First-principles data

According to r²SCANh, Mg₃Hg₁₂RuS₁₆ (I-43m) has a magnetization M of 0.12 Bohr magnetons per atom.
According to r2SCAN, HfNi₆Ge₄(20-21) (P-6m2) (spin-restricted) has a surface energy of 1.52 J m-2.
Experiment gives GeS (Pnma) a smallest direct gap of 1.6 eV (single crystal, room-temperature absorption). At the HSE06 level, orthorhombic GeS (Pnma) shows a theoretical direct gap Eg^dir of 1.70 eV.
At the HSE06+D3 level, RbAg₃Te₂ (C2/m) shows an E_form of -0.46 eV/atom.